With r2SCAN+SOC, we obtain for the mercury lead tin telluride HgPb2Sn2Te5 (#44) a density of states within about 0.2 eV of the Fermi level of 0.264 states/eV per atom.
Calculations on the lead oxide PbO (#44) (+1.6% biaxial (001) strain at constant perpendicular cell length) with PBEsol+D3(BJ) yield a calculated smallest direct gap of 1.546 eV. Measurements on unstrained PbO (P4/nmm) find a smallest direct gap of 2.84 eV (300 K, optical absorption).